Computed values

* Y2ScInN4 in I-4m2, (100) surface, 9.6 Å film: PBE CBM depth below vacuum 2.5 eV
* zinc-blende SiSn, (110) slab, 10.7 Å slab, dangling bonds saturated with H: HSE06@PBE calculated band gap 1.6 eV
* WMoS4, vanadium incorporated on the Mo sublattice in a sheet, in-plane strain εxx = εyy = +2%, 25% V: HSE06 calculated energy of the lowest unoccupied state relative to the highest occupied state 0.625 eV
* Mg4Zn3CdTe8 in R3m: PET-OMat-S (machine-learned potential) elastic stiffness coefficient c44 12.47 GPa, highest Γ-point phonon frequency of the simulation cell 271.6 cm⁻¹, MgCdTe2–MgZnTe2 mixing energy (R3m endmembers as reference) 1.543 meV/atom
* TaW2C3 in P-6m2, neutral C vacancy (next to 6 W), 24-atom cell, from the pure elements: r2SCAN energy of formation 2.1 eV
* W2MoO9 in P-3m1: r2SCAN (remark: doubtful: it includes the strain energy of another functional's geometry) formation energy -2.2 eV/atom
* MnPdTe2 in P-3m1: LDA density of electronic states g(E) within roughly 0.2 eV on either side of the Fermi level 0.656 states/eV per atom, spin polarization near the Fermi level -6.91 %, highest spin moment of any atom 3.287 μB
* HgZnTe2 in R3m, (11-20) surface, 8.9 Å film: HSE06 E_vac − E_VBM 5.5 eV
* hcp scandium, (0001) slab, 5.1 Å thick film: PBE density of electronic states g(E) within roughly 0.2 eV on either side of the Fermi level 2.784 states/eV per atom
* rock-salt rubidium hydride in Fm-3m, (110) slab, 12.6 Å thick film: optB86b-vdW CBM depth below vacuum 1.4 eV
* InGa3P2Sb2 in Fmm2: PBE+D3(BJ) average volume per atom 26 Å3/atom
* InTiF4 in P-43m: PBEsol highest spin moment of any atom 0.863 μB
* TiGeSi in P2: revPBE density of electronic states g(E) within roughly 0.4 eV on either side of the Fermi level 0.383 states/eV per atom
* NbFeCoSi in F-43m: PBEsol unit cell dimension a 5.811 Å, density 7.981 g cm⁻³, average nearest-neighbor distance 2.516 Å, closest atom–atom distance 2.516 Å
* InGa2P2As, (100)-oriented film, approximately 8 Å thick, indexed in the ordered unit cell, with N on the outermost As sites: LDA CBM depth below vacuum 4.4 eV
* rock-salt cadmium sulfide: PBEsol average volume per atom 20 Å3/atom; vs measured: CdS (F-43m): volume 24.81 Å³/atom (diffraction)
* BeTiB in P-6m2: PW91 density of electronic states g(E) within roughly 0.4 eV on either side of the Fermi level 0.431 states/eV per atom
* rutile NiF2 in P42/mnm, Se substituting for F, under -0.8% of biaxial strain in the (001) plane, 1 in 16: PBEsol unit cell dimension a 4.597 Å, c lattice constant 3.142 Å, average bond length at the dopant site (3 nearest neighbors) 2.202 Å, ΔV_atom/V_atom 2.608 %
* rhombohedral vanadium sesquioxide, (0001) slab, 4.7 Å thick film: PBEsol average nearest-neighbor distance 1.813 Å, slab thickness d between the centres of the outermost atoms 3.626 Å, closest atom–atom distance 1.779 Å
* copper chromium diselenide in R3m, (11-20) slab, 5.5 Å thick film: LDA surface energy γ 0.7 J/m²
* GaAl2 in Immm, (001) slab, 8.7 Å thick film: r2SCAN (remark: doubtful: it includes the strain energy of another functional's geometry) surface energy γ 1.0 J/m²
* MgSbSe3 in R-3: PBE+D3(BJ) formation energy -0.5 eV/atom
* KPd2O3 in R-3m: PBE unit cell dimension a 6.225 Å, c lattice constant 18.54 Å; vs measured: a = 6.073, c = 18.777 Å (293 K, diffraction)
* NaScSe2O6 in Pnma: r2SCAN unit cell dimension a 12.77 Å, b 5.506 Å, c lattice constant 8.156 Å; vs measured: a = 12.807, b = 5.465, c = 8.141 Å (298 K, diffraction, on the paper's own axes)
* Bi4S3Se3 in Pm: rVV10 calculated largest energy gap near the Fermi level 1.043 eV, calculated energy of the lowest unoccupied state relative to the highest occupied state 1.043 eV
* HfZr2Ti2N5 in Cm, neutral Zr vacancy (VZr) (site 2 of 2), 30-atom supercell: r2SCAN density of electronic states g(E) within roughly 0.4 eV on either side of the Fermi level 0.271 states/eV per atom
* Nb2AsP in Pmm2: PET-OMAD-S (machine-learned potential) frequency of the lowest Γ-point optical mode (negative values denote imaginary frequencies) 72.31 cm⁻¹
* chalcopyrite magnesium silicon nitride in I-42d, neutral antisite Si on the N sublattice (SiN), 32-atom supercell: rSCAN calculated largest energy gap near the Fermi level 0.710 eV, calculated energy of the lowest unoccupied state relative to the highest occupied state 0.376 eV; vs measured: undoped MgSiN2 (wurtzite-type superstructure, orthorhombic, Pna21): band gap 5.6 eV (powder, X-ray absorption and emission spectroscopy)
* Zr2PtNi in Amm2, (010) slab, 5.1 Å thick film: vdW-DF-cx (remark: doubtful: it includes the strain energy of another functional's geometry) surface energy γ 2.3 J/m²
* SnGeO4 in Pmn2_1, (010) slab, 9.3 Å thick film: PBE calculated minimum direct energy gap 1.464 eV
* Zn2Cd2SSeTe2 in Pm: Stillinger-Weber (force field) average volume per atom 27 Å3/atom
* Na2NbSbO6 in R3, neutral O vacancy (VO) (3-fold site), 40-atom supercell: PBE largest atomic shift in the host crystal 0.525 Å